DFT results

FePd6 (C2/m)
functional: r2SCAN meta-GGA
maximum on-site magnetic moment: 3.59 Bohr magnetons
volume magnetization μ0M: 0.62 T
magnitude of the spin polarisation of the Fermi-level density of states: 61 %

Sc3Pt5 (#65)
functional: r2SCAN meta-GGA
net magnetization: 0.00 μB per atom

Ba16SbO15 (#69)
functional: r2SCAN0
atomic volume: 22.5 Å³/atom

Au2Ge (#60)
functional: r2SCAN meta-GGA
formation energy from the elements: 0.13 eV/atom

Zr2ZnIn3 (#109)
functional: r2SCAN meta-GGA
atomic volume: 20.8 Å³/atom

Ca3N2 (Ia-3), no spin
functional: r2SCAN meta-GGA
formation energy from the elements: -0.96 eV/atom
expt.: Ca3N2 (Ia-3): formation enthalpy = -431 kJ/mol (single crystal, 298 K)

Ca3Pd2Zn2As4 (#164)
functional: r2SCAN meta-GGA
formation energy from the elements: -0.94 eV/atom

CaCrO3 (Pnma)
functional: HSE06 hybrid DFT
maximum on-site magnetic moment: 1.62 Bohr magnetons
volume magnetization μ0M: 0.00 T
energy of the lowest non-ferromagnetic order relative to the ferromagnetic state: -27 meV per magnetic atom
expt.: ordered moment = 1.2 μB (perovskite, for Cr, quoted experimental value)

Be8Cd7SnGe16P32 (I-4), no spin
functional: r2SCANh
calculated electronic band gap: 0.00 eV

LuAlB4 (Cmmm)
functional: r2SCAN meta-GGA
mass density: 6.95 g/cm^3
ΔE vs. competing phases: -39 meV per atom
E_coh per atom: 5.98 eV/atom
DOS at the Fermi level: 0.11 per eV per atom

Mg2CdSe3 (#9)
functional: r2SCAN meta-GGA
bulk modulus B: 50 GPa

MnFePd5Cd (#123)
functional: r2SCAN meta-GGA
calculated electronic band gap: 0.00 eV